First-principles data

Formula & Space group & Case & Method & Remark & Highest phonon wavenumber at q = 0 (without LO–TO splitting) [cm⁻¹] & observed \\
\hline
WGeSi & Fdd2 & - & PBEsol & without LO-TO splitting & 341 & - \\
HfScMg & I4mm & - & PET-MAD-S 1.6 (machine-learned potential) & without LO-TO splitting & 229 & - \\
Sr2N2Cl & C2/c & - & PBEsol & without LO-TO splitting & 1290 & - \\
AgNi7 & Fm-3m & - & MACE-MPA-0 (machine-learned potential) & without LO-TO splitting & 290 & - \\
MgCdSSe & P3m1 & at 4 GPa & r2SCAN & without LO-TO splitting & 351 & - \\
GaTi2C & R3m & - & HSE06 & without LO-TO splitting & 674 & - \\
ZnSe (zinc selenide) & Fm-3m & +1% (001) biaxial strain & r2SCAN & without LO-TO splitting & 81 & unstrained ZnSe (zinc blende, F-43m): highest zone-centre phonon 205 cm⁻¹ (powder, 300 K, Raman scattering) \\
Cu2BeBr4 & I-42m & - & r2SCAN & without LO-TO splitting & 466 & - \\
Al2Cu3Mo & P4/mmm & - & PET-OMat-S (machine-learned potential) & without LO-TO splitting & 292 & - \\
CdMg2P2 & P3m1 & - & PET-OMAD-S (machine-learned potential) & without LO-TO splitting & 315 & - \\
Zr3Si4C7 & R3m & - & HSE06 & without LO-TO splitting & 875 & - \\
wolframite-type magnesium molybdate & - & at 6 GPa & PBEsol & without LO-TO splitting & 910 & - \\
Ba2CuZn & R3m & - & rVV10 & without LO-TO splitting & 137 & - \\
Y2O2ClI & P4mm & - & r2SCAN & without LO-TO splitting & 534 & - \\
Ga2FeTe4 & P-42m & under uniaxial strain of -3.6% in the [001] direction, other dimensions fixed & r2SCAN & not the ground state; without LO-TO splitting & 231 & - \\
Cu3N & Pm-3m & - & HSE06 & without LO-TO splitting & 661 & Cu3N (cubic anti-ReO3, Pm-3m): highest zone-centre phonon 629.1 cm⁻¹ (film, FTIR reflectivity and transmissivity) \\
Cs2TeO4 (cesium tellurate) & I-42m & with the lattice vectors of Rb2TeO4 & LDA & without LO-TO splitting & 808 & - \\
ordered Mg0.25Hg0.75S0.25Se0.5Te0.25 & Cm & +1.2% (100) biaxial strain & r2SCAN & without LO-TO splitting & 317 & - \\
ZnTaNb6 & I4/mmm & - & HSE06 & without LO-TO splitting & 221 & - \\
ZrGeC2 & P3m1 & - & PET-OMAD-S (machine-learned potential) & without LO-TO splitting & 670 & - \\
MgAuTa2 & P4/mmm & - & PET-OMat-S (machine-learned potential) & without LO-TO splitting & 255 & - \\
BiLa4AsSb2 & P2/m & - & HSE06 & without LO-TO splitting & 155 & - \\
CS14 & R-3m & at 6 GPa & vdW-DF-cx & without LO-TO splitting & 1504 & - \\
CsCl-type RhTi & - & - & optPBE-vdW & without LO-TO splitting & 176 & - \\